Computed values

LiAuS (Cmcm) | GW (G0W0 from r2SCAN) | calculated direct band gap: 2.664 eV
CaZn2As2 (P-3m1, trigonal), (0001)-plane biaxial strain: -1% | PBE0 | calculated direct band gap: 2.033 eV
monoclinic Cu2SiS3 (Cc, monoclinic), (001)-plane biaxial strain: +3% | hybrid DFT (HSE06) | calculated direct band gap: 2.388 eV [experimental value: unstrained Cu2SiS3 (Cc): band gap 2.56 eV (powder)]
ZrGeO4 (zirconium orthogermanate) (Pmn2_1, orthorhombic), at the lattice parameters of TiGeO4 | DFT (r2SCAN) | calculated direct band gap: 3.362 eV
BeHgS2 (P-4m2), -0.75% uniaxial strain along [001] | DFT-PBEsol | calculated direct band gap: 1.075 eV
Sn2ClF5 (I4mm, tetragonal) | hybrid DFT (HSE06) | calculated direct band gap: 4.740 eV | m_h* (harmonic average over directions): 0.895 mₑ
ScBrI2 (C2/m, monoclinic), pressurized to 3 GPa | DSH | calculated direct band gap: 2.844 eV
BaSr2Tl3S3Cl3 (Cm), -1% biaxial strain in the (001) plane | M06-2X | calculated direct band gap: 5.465 eV